ZnS (P3m1): calculated and measured properties

### Volume
| source | value | notes |
|---|---|---|
| lab | 19.78 Å³/atom | diffraction |
| PBEsol | 19.24 Å³/atom | calculated |
| Stillinger-Weber (force field) | 19.75 Å³/atom | calculated |
| PET-MAD-S 1.6 (machine-learned potential) | 19.58 Å³/atom | calculated |
| r2SCAN | 19.57 Å³/atom | calculated |

### Lattice constant a
| source | value | notes |
|---|---|---|
| lab | 3.82 Å | diffraction |
| r2SCAN | 3.81 Å | calculated |

### Lattice constant c
| source | value | notes |
|---|---|---|
| lab | 62.6 Å | diffraction |
| r2SCAN | 62.25 Å | calculated |